Simulation summary

[HSEsol] IrB (Cmcm), -1.5% biaxial strain in the (010) plane: N(E) within ~0.2 eV of EF = 0.078 states/eV per atom, E_strained − E_unstrained = 9.678 meV per atom, avg. in-plane stress (+ = tension) = -9.567 GPa
[r²SCAN+rVV10] VMo2PtTe8 (P2/m): ΔHf = -0.22 eV per atom
[GGA-PBEsol] Pb3Ge2O7 (R-3c): Debye temperature from elastic wave velocities = 157.9 K
[HSE06+D3(BJ)] CH7N7O4 (Pc), at 2 GPa: volume per atom = 8.4 Å^3/atom; vs measured: CH7N7O4 (Pc) at ambient pressure: volume = 9.59 Å³/atom (293 K, diffraction)
[GGA-PBEsol] CsPbH (P2_1/m): average distance from the Pb site to the atoms in its nearest-neighbour shell = 1.899 Å
[HSE] Bi4As3Se (Pm): ΔHf = -0.04 eV per atom
[r²SCAN] KLiZnTe2 (I-4m2): computed smallest direct gap = 2.125 eV
[MACE-MPA-0 (machine-learned potential)] Ru3CuAl6 (P3m1) (remark: without LO-TO splitting): maximum zone-center phonon frequency (no LO-TO splitting) = 355 cm^-1
[MS-PBEl] HfTi2Cu (P4/mmm): ΔHf = -0.06 eV per atom
[HSE] Sc2LiAgS4 (Ima2) (remark: doubtful: the k-points may have missed a band edge, or a crossing of bands): conduction-band effective mass = 0.95 m₀
[PET-OMat-S (machine-learned potential)] 15R-ZnS (R3m), -1.5% uniaxial strain along [0001]: E_strained − E_unstrained = 1.714 meV per atom, σ (uniaxial, tension positive) = -1.807 GPa
[HISS] IrPtSi2 (Pmc2_1): N(E) within ~0.2 eV of EF = 0.096 states/eV per atom